When TiO₂(H) is calculated with r2SCAN+U, the volume per atom is 12.9 Å3/atom. Experiment gives TiO2 (P42/mnm) a volume of 10.39 Å³/atom (diffraction).

When lithium aluminum selenide (LiAlSe₂) (I4̄2d) is calculated with r²SCAN, the volume per atom is 23.2 Å3/atom.

We ran HSE06 on CuGa₃As₂Te₂ (P4̄m2) and found that its volume per atom is 25.2 Å3/atom.

We ran r²SCAN on Li₉BaZn₃ intermetallic (C2/m) and found that its volume per atom is 20.4 Å3/atom.

We ran r2SCAN+rVV10 on thallium aluminum fluoride (Tl₂AlF₅) (P4/mmm) and found that its volume per atom is 17.7 Å3/atom. When Tl2AlF5 (Cmcm) is measured, the volume is 19.32 Å³/atom (diffraction).

We ran r²SCAN on MnSc2S4 (Fd-3m) and found that its volume per atom is 21.3 Å3/atom. As measured, it has a volume of 21.30 Å³/atom (diffraction).

We ran r2SCAN+rVV10 on calcium bismuth tantalum oxide (CaBi₂Ta₂O₉) (I4/mmm) and found that its volume per atom is 13.1 Å3/atom. In the lab, CaBi2Ta2O9 (Cmc21) shows a volume of 13.21 Å³/atom (diffraction).

We ran r²SCAN on magnesium boride (MgB) (R3̄m) and found that its volume per atom is 12.6 Å3/atom.